Calculated properties

Measurements on PbSnO3 (Fd-3m) find a volume of 15.39 Å³/atom (diffraction). Within r2SCAN, cubic perovskite lead metastannate [No. 221] is found to have a V/N of 14 Å3/atom.